DFT results

[r²SCAN] CCsNS(100) surface (space group No. 62), 8.2 Å thick: ionisation energy = 5.68 eV
[GGA-PBEsol] AgOPTh, (100) surface slab, slab thickness of about 8 Å, indexed in the ordered cell, Th atoms nearest the surface replaced with Hf: calculated band gap Eg = 0.24 eV
[GGA-PBEsol] MgNbO6Ta(100) surface (space group No. 113), 7.1 Å thick: mean NN distance = 1.906 Å, vertical distance between the film's topmost and bottommost nuclei = 6.799 Å, shortest interatomic contact = 1.794 Å
[GGA-PBE] InGa2As3 (space group P3m1), (11-20) surface, 4.2 Å film: calculated band gap Eg = 1.53 eV
[PBE+D4] In3AsSb2 (space group Imm2), (010) surface, 20.3 Å film: conduction band minimum below the vacuum level = 4.35 eV
[revPBE+D3(BJ)] zinc silicon nitride(11-20) surface (space group No. 166), 8.5 Å thick: ionisation energy = 4.97 eV
[HSE06] Br2NbSSe (space group No. 8) (remark: doubtful: it includes the strain energy of another functional's geometry): excess enthalpy over a mechanical mixture of C2/m NbSe2Br2 and C2/m NbS2Br2 = 8.117 meV/atom
[r²SCAN] B20 AlPt, neutral v_Pt, supercell size: 32 atoms, chemical potential limit: Pt-rich: ΔEf = 2.21 eV
[r²SCAN] B2 cobalt monoaluminide(110) surface (space group No. 221), 10.0 Å thick (remark: doubtful: it includes the strain energy of another functional's geometry): specific surface energy = 2.47 J/m2
[GGA-PBEsol] In2Zn(101) surface (space group No. 140), 10.9 Å thick (remark: doubtful: it includes the strain energy of another functional's geometry): specific surface energy = 0.66 J/m2
[LDA] CuIInP(11-20) surface (space group No. 160), 6.2 Å thick: ionisation energy = 5.19 eV
[HSE06@PBE] 3R-tungsten(IV) sulfide (space group No. 160), two-dimensional (2D) nanosheet, 1 ML: calculated minimum direct band gap = 2.372 eV [experimental value: bulk WS2 (3R, R3m): smallest direct gap 2.06 eV (77 K, A exciton transition energy, exciton binding not added)]
[HSE03] ordered Sn0.5Ge0.5S2, two-dimensional (2D) nanosheet: ionisation energy = 6.94 eV
[GGA-PBE] wurtzite ZnS (space group P63mc), (10-10) surface, 6.6 Å film: calculated band gap Eg = 2.43 eV [experimental value: bulk ZnS (2H, P63mc): band gap 3.91 eV (2 K, gap at Gamma)]
[SCAN] potassium tellurate(IV) (space group No. 147): atomic volume = 19.8 A^3/atom [experimental value: volume 20.11 Å³/atom (diffraction)]
[LDA] ordered Cd0.5Zn0.5S0.5Se0.5 (space group No. 156), In_Cd (next to 1 S and 3 Se), site fraction 1/8 (remark: doubtful: it includes the strain energy of another functional's geometry): energy of substitution = 0.84 eV
[GGA-PBEsol] Pb4HfZrSn2O12 (space group Amm2) (remark: doubtful: it includes the strain energy of another functional's geometry): enthalpy of formation = -1.98 eV/atom
[r²SCAN] ordered InP0.2As0.8(100) surface (space group No. 119), 4.3 Å thick: calculated band gap Eg = 1.75 eV
[GGA-PBEsol] AgCu2Ni(010) surface (space group No. 11), 5.3 Å thick: specific surface energy = 1.66 J/m2
[BLYP+D3] zinc monoarsenide(010) surface (space group No. 61), 11.0 Å thick: calculated band gap Eg = 0.78 eV [experimental value: bulk ZnAs (Pbca): band gap 0.9 eV (diffuse reflectance)]
[SevenNet-0 (machine-learned potential)] VSiC2 (space group P3m1): enthalpy of formation = 0.00 eV/atom
[EAM (force field)] Pd2Pt3 (space group No. 12): modulus of rigidity (Hill average) = 65.26 GPa, VRH Young's modulus = 181.7 GPa, νH = 0.392, longitudinal acoustic velocity (polycrystalline average) = 4.523 km s⁻¹, transverse elastic wave velocity in the polycrystal = 1.909 km s⁻¹, θD^el = 261.7 K
[PET-OMAD-S (machine-learned potential)] As2In3Sb(100) surface (space group No. 119), 6.6 Å thick: specific surface energy = 0.50 J/m2
[GGA-PBEsol] baddeleyite-type hafnium(IV) oxide(001) surface, 5.2 Å thick: conduction band minimum below the vacuum level = 2.89 eV [experimental value: HfO2 (phase not stated): electron affinity 2.5 eV]